Computed values

We ran rev-vdW-DF2 on CaF2 [Fm-3m] (-2.4% biaxial strain in the (001) plane) and found that its volume per atom is 13 Å3/atom. When unstrained CaF2 (Fm-3m) is measured, the volume is 13.59 Å³/atom (diffraction).
We ran PBEsol on HfW2TiO8 [Pm] (-1% uniaxial strain along [010]) and found that its volume per atom is 11 Å3/atom.